Simulation summary

Within DFT-r2SCAN, ScTi2NbB4 (Pmm2) is found to have a formation energy of -0.77 eV per atom.
GeAsTe (#156) was studied in DFT-r2SCAN, where its formation energy equals 0.16 eV per atom.
PdAsS (P213) was studied in DFT-PBEsol, where its formation energy equals -0.43 eV per atom.
Bi2SrRa3 (#71) was studied in DFT-PBEsol, where its formation energy equals -0.70 eV per atom.
Within r²SCAN+rVV10, 4H-lead diiodide is found to have a formation energy of -0.73 eV per atom. When PbI2 (P-3m1) is measured, the formation enthalpy is -175 kJ/mol.
Within r²SCAN+U, MnLi2F5 (#15) is found to have a formation energy of -3.00 eV per atom.
SrMg5Sb4 (P-3m1) was studied in r²SCAN+rVV10, where its formation energy equals -0.70 eV per atom.
RaAgO2 (Cmcm) was studied in r²SCAN+rVV10, where its formation energy equals -1.51 eV per atom.
Tl3Er (#221) was studied in DFT-r2SCAN, where its formation energy equals -0.25 eV per atom.
BeRhCaSi2 (#129) was studied in DFT-PBE, where its formation energy equals -0.59 eV per atom.
Bi2Ag2Ba (#129) was studied in DFT-r2SCAN, where its formation energy equals -0.47 eV per atom.
Zn2Li4Rb2Te7 (#10) was studied in r²SCAN+rVV10, where its formation energy equals -0.86 eV per atom.
Cu2PbO2 (#15) was studied in DFT-r2SCAN, where its formation energy equals -0.79 eV per atom.
NbIrSr2O6 (#87) was studied in r²SCAN+rVV10, where its formation energy equals -2.67 eV per atom.
CsH3P2O6 (#2) was studied in DFT-r2SCAN, where its formation energy equals -1.81 eV per atom.
YPoSe (#71) was studied in r²SCAN+rVV10, where its formation energy equals -1.54 eV per atom.